First-principles data

MgAlBO4 (Pc, monoclinic) | r²SCAN | magnetic moment: 0.00 μB/atom
Cu2ZnSiTe4 (I-4, tetragonal) | HSE06 with spin-orbit coupling | calculated band gap: 1.05 eV [observed: Cu2ZnSiTe4 (stannite, I-42m): band gap = 1.47 eV (300 K, direct)]
SrLa3Cr2Ru2O12 (P1) | r2SCANh | calculated band gap: 0.78 eV
CuBO2 (I-42d, tetragonal), (102) face | r2SCAN+U | surface energy: 0.59 J/m2
ordered Cs0.5K1.5SiAs2 (Pmma, orthorhombic) | HSE | calculated least direct gap: 1.32 eV | calculated band gap with spin-orbit coupling: 1.30 eV
WMoOsB (Cmc21), (023) surface | r²SCAN | surface energy: 3.29 J/m2
WPt3 (Pmmn, orthorhombic) | r²SCAN | shear modulus: 112 GPa | Young's modulus: 299 GPa
LuZr2As3 (P63/mmc, hexagonal) | r²SCAN | density: 7.60 g/cm³ | energy above competing phases: 30 meV/atom | cohesive energy: 5.47 eV/atom | states at Fermi level: 0.35 per eV per atom
Ac3Ta3N8 (P4/mbm, tetragonal) | r²SCAN | energy above competing phases: -70 meV/atom | states at Fermi level: 0.09 per eV per atom
KNi3In4 (R-3m, rhombohedral) | r2SCAN+rVV10 | shear modulus: 25 GPa | Young's modulus: 64 GPa
Y3ScO6 (Ia-3, cubic) | r²SCAN | density: 4.79 g/cm³ | energy above competing phases: 29 meV/atom | cohesive energy: 7.19 eV/atom
Fe3Pd (Fm-3m, cubic) | r²SCAN | density: 8.83 g/cm³ | cohesive energy: 4.51 eV/atom | states at Fermi level: 0.62 per eV per atom
SiC (I4cm, tetragonal) | the Wannier-Mott model (on r2SCAN's masses and permittivity) (remark: by the Wannier-Mott model) | calculated binding energy of the exciton that the optical gap counts: 0.08 eV
YCuO3 (C2/m), no spin | r²SCAN | density: 5.45 g/cm³ | cohesive energy: 5.60 eV/atom
scheelite-type PbWO4 (I41/a, tetragonal), (101) face | r²SCAN | surface energy: 0.33 J/m2
Cu2ZnSiTeSe3 (Cm, monoclinic) | r²SCAN | calculated band gap: 0.67 eV
Cu2MgSnTe4 (I-42m, tetragonal) | the study of doping limits (r2SCAN+rVV10, against HSE06's band edges) | n-type doping limit below the conduction-band bottom: 0.50 eV | p-type doping limit above the valence-band top: -0.02 eV
Ba4HfN4 (P-1) | r²SCAN | calculated band gap: 1.29 eV
BiVO4 (I41/acd, tetragonal) | HSE | calculated band gap: 4.06 eV
Rh7Sn (Fm-3m, cubic), (111) face | RPA, on RPBE's structures | adsorption energy of CO in the RPA: -1.60 eV
LiBa2BiSe (P63/mmc, hexagonal) | r²SCAN | magnetic moment: 0.00 μB/atom
Sc4Zr9S24 (Cm, monoclinic) | r2SCAN+rVV10 | shear modulus: 26 GPa | Young's modulus: 65 GPa
MoSi2O7 (Cc) | r2SCAN+U | bulk modulus: 20 GPa
Zn2P2Se6 (C2/c) | r2SCAN+U+rVV10 | barrier to sliding: 0.78 meV/Å² | barrier to sliding, at the harder gap if there are two: 0.78 meV/Å²
GeTe3 (P-3m1, trigonal) | r2SCAN+rVV10 | formation energy: 0.07 eV/atom
Ti2GeO6 (P42/mnm) | r²SCAN | electron self-trapping energy: 0.06 eV | depth of the self-trapped electron's level: 0.63 eV
BaSe2 (Pa-3, cubic), (110) face | r2SCAN+rVV10 | surface energy: 0.45 J/m2
CdBe4Te5 (Pmn21) | r2SCAN+rVV10 | volume: 24.5 Å³/atom
Rh2ZnTe (Fm-3m, cubic), (111) face | r2SCAN+rVV10 | work function: 4.68 eV
Mg3Ga3N5 (R3m, rhombohedral) | HSE | formation energy: -0.60 eV/atom
beta-NaFeO2-type LiGaSe2 | r2SCAN+rVV10 | volume: 23.1 Å³/atom [observed: volume = 22.98 Å³/atom (diffraction)]
Hf2ReCo (Fm-3m, cubic), (111) face | r²SCAN | work function: 3.62 eV